Simulation summary

Q: What does DFT-r2SCAN give for barium platinum bismuth oxide (BaPtBiO6) (P312) (uniaxially strained by +1% along [11-20])?
A: The mean transverse strain ε_trans is -0.404 %.

Task: estimate the PET-OMat-S+D3(BJ) (machine-learned potential) result for chalcopyrite zinc silicon nitride (P = 15 GPa).
Answer: cell volume per atom 9.6 A^3/atom

Task: estimate the DFT-HSE06 result for WP (P63/mmc) (started as NiAs type) (remark: doubtful: it includes the strain energy of another functional's geometry).
Answer: energy per atom referenced to the Pnma structure 55.28 meV atom⁻¹

Q: What does DFT-r2SCAN give for ordered PbSe0.2Te0.8 (R3m)?
A: The crystal density is 6.102 g/cm³, the nearest-neighbor distance averaged over all atoms is 2.995 angstrom, the unit cell dimension a is 4.375 angstrom, the c-axis length is 80.06 angstrom and the average of the 4 shortest interatomic distances from the Pb site is 3.179 angstrom.

Task: estimate the TPSS result for potassium gold carbide (KAuC2) (P4_2/mmc).
Answer: heat of formation 0.14 eV per atom

Task: estimate the DFT-PBEsol result for PdAg intermetallic (Pm-3m) (remark: doubtful: the average over energy may be far from the value at the Fermi level itself, and can even change the other way).
Answer: near-Fermi-level density of states (DOS, window half-width ≈ 0.2 eV) 0.763 states/eV per atom

Task: estimate the DFT-r2SCAN result for In2Al2P3Sb (R3m) (+2% biaxial strain in the (11-20) plane).
Answer: calculated lowest direct bandgap 0.507 eV

Q: What does r2SCAN+rVV10 give for MgPtAl5 intermetallic (P4/mmm)?
A: The near-Fermi-level density of states (DOS, window half-width ≈ 0.2 eV) is 0.311 states/eV per atom.

Q: What does DFT-PBEsol give for ordered In0.25Ga0.25Al0.5P (I-4)?
A: The heat of formation is -0.44 eV per atom.

Task: estimate the DFT-PBEsol result for magnesium indium nitride (Mg6In2N) (Fm-3m).
Answer: cell volume per atom 19.0 A^3/atom

Q: What does DFT-PBEsol give for ordered LiZnAs0.5P0.5 (Cm) (remark: without LO-TO splitting)?
A: The ω_max(Γ) is 337 cm^-1.

Q: What does DFT-r2SCAN give for scandium yttrium nitride (ScYN2) (Pmmm)?
A: The calculated E_gap is 0.45 eV.

Task: estimate the DFT-HSE06 result for hexagonal strontium aluminate (P6_322) (constrained to the BaAl2O4 lattice).
Answer: calculated lowest direct bandgap 5.136 eV
When unstrained SrAl2O4 (P21) is measured, the band gap is 6.5 eV.

Q: What does DFT-HSE06 give for YNiGa intermetallic (P-6m2)?
A: The near-Fermi-level density of states (DOS, window half-width ≈ 0.2 eV) is 0.565 states/eV per atom and the avg. Fermi velocity vF is 5.945 10⁵ m/s.

Task: estimate the PET-OMAD-S (machine-learned potential) result for Ir3Ga (I4/mcm) (remark: without LO-TO splitting).
Answer: ω_max(Γ) 281 cm^-1

Task: estimate the DFT-PBEsol result for Ba1 Nb1 O9 Sn2 Sr2 (P3m1).
Answer: heat of formation -2.46 eV per atom

Q: What does DFT-PBEsol give for Mg3BeSe2Te2 (R3m) (remark: without LO-TO splitting)?
A: The ω_max(Γ) is 465 cm^-1.

Q: What does DFT-PBEsol give for RbCs2NbO4 (I-42m)?
A: The θD^el is 147.8 K.

Task: estimate the r2SCAN+D3(BJ)-ATM result for cesium lutetium ruthenium hydride (CsLuRuH6) (F-43m) (remark: without LO-TO splitting).
Answer: ω_max(Γ) 1757 cm^-1

Task: estimate the HISS result for ScIrGa2 (Cmcm) (at 3 GPa).
Answer: min. optical phonon freq. at Γ (imag. as negative) 71.42 cm^-1

Task: estimate the r2SCAN+D3(BJ) result for Cs3 P1 S3 (R3m) (uniaxially strained by +1.5% along [1-100]).
Answer: calculated E_gap 2.75 eV

Q: What does DFT-PBEsol give for CuIn4Sb (C2/m)?
A: The bulk elastic modulus is 49 GPa.

Q: What does DFT-HSE06 give for ordered Cs0.5Rb0.5Cl (P4/mmm)?
A: The calculated lowest direct bandgap is 6.464 eV.

Q: What does PET-OMAD-S (machine-learned potential) give for yttrium monosilicide (P2_1/m)?
A: The Voigt–Reuss–Hill shear modulus is 60.95 GPa, the aggregate Young's modulus Y (VRH) is 148.6 GPa, the isotropic Poisson ratio (VRH) is 0.219, the longitudinal wave speed cL in a polycrystal is 6.061 km s⁻¹, the shear sound speed (polycrystalline) is 3.634 km s⁻¹ and the θD^el is 433.5 K.